Simulation summary

We ran DFT-HSE06 on Zn2Hg3MgS6 (space group Cm) and found that its computed widest gap near the Fermi level is 1.704 eV and its computed gap between filled and empty levels is 1.704 eV. We ran DFT-HSE06 on skutterudite IrP3 and found that its computed widest gap near the Fermi level is 0.650 eV and its computed gap between filled and empty levels is 0.650 eV. When C_In (site 2 of 2) in In2Te5 (space group P1) (site fraction 1/8) is calculated with HSE06+D3(BJ), the computed widest gap near the Fermi level is 0.396 eV and the computed gap between filled and empty levels is 0.000 eV. We ran GW (G₀W₀@r2SCAN) on Ga11GeSe6S6 (space group P31m) (near configuration) and found that its computed widest gap near the Fermi level is 1.256 eV and its computed gap between filled and empty levels is 1.256 eV. When Fe_Mg in trirutile-type Ta2MgO6 (site fraction 1/4) is calculated with DFT-HSE06 (remark: doubtful), the computed widest gap near the Fermi level is 2.516 eV. In the lab, undoped Ta2MgO6 (P42/mnm) shows a band gap of 4.28 eV (absorption edge in optical transmission). We ran SCAN0 on a neutral Se vacancy (site 1 of 4) in In3Ga5Se4S4 (space group P1) (32-atom cell) and found that its computed widest gap near the Fermi level is 1.955 eV and its computed gap between filled and empty levels is 1.955 eV. We ran r2SCANh on Va_Te[0] in HfAu3NaTe4 (space group P-43m) (36-atom simulation cell) and found that its computed widest gap near the Fermi level is 1.052 eV and its computed gap between filled and empty levels is 1.052 eV. When Bi_S (next to 3 Cd and 1 Mg) in HgCd3Mg2S6 (space group Cm) (site fraction 1/18) is calculated with DFT-PBEsol, the computed widest gap near the Fermi level is 0.248 eV and the computed gap between filled and empty levels is 0.000 eV.